Simulation summary

Compound; Symmetry; Theory; Unit-cell edge length a [Å]; ρ [g/cm3]; ⟨d_NN⟩ [Å]; expt.
NaTl-type LiZn; Fd-3m; r²SCAN; 6.086; 4.262; 2.635; a = 6.221 Å